Calculated properties

compound & space group & system & functional & volume [Å³ per atom] & measured \\
\hline
hexagonal Mg₂Ni & P6₂22, hexagonal & (101̄0) plane strained biaxially by -0.75% & EAM (force field) & 19 & unstrained Mg2Ni (P6222): volume = 17.25 Å³/atom (diffraction) \\
γ-TiH & P42/mmc & - & LDA & 9 & - \\
rutile-type ZrO₂ & - & - & PET-MAD-S 1.6 (machine-learned potential) & 13 & ZrO2 (P21/c): volume = 11.73 Å³/atom (298 K, diffraction) \\
Cs₂NaInF₆ & Fm3̄m, cubic & - & PET-OMat-S (machine-learned potential) & 19 & volume = 17.65 Å³/atom (diffraction) \\
IrAu2CdZn4 & R-3m & - & MACE-MPA-0 (machine-learned potential) & 16 & - \\
Gd₂O₃ & P4̄m2, tetragonal & - & rigid-ion Morse (force field) & 18 & Gd2O3 (Ia-3): volume = 15.70 Å³/atom (diffraction) \\
LiCuCl₂ & R3̄m, rhombohedral & - & r²SCAN & 17 & - \\
IrNiCu₄Ga₄ & P4mm, tetragonal & uniaxial [001] strain of -1.5% & GGA-PBEsol & 13 & - \\
CaZrIr₆Si₄ & P6/mmm, hexagonal & - & GGA-PBE & 16 & - \\
InVSe₄ & P3m1, trigonal & spin-unpolarized & PBE+D3(BJ) & 21 & - \\
WMo₃N₂ & Imm2, orthorhombic & (100) plane strained biaxially by -1.6% & GGA-PBE & 12 & - \\
GaAlSe3 & Cm & - & LDA & 22 & - \\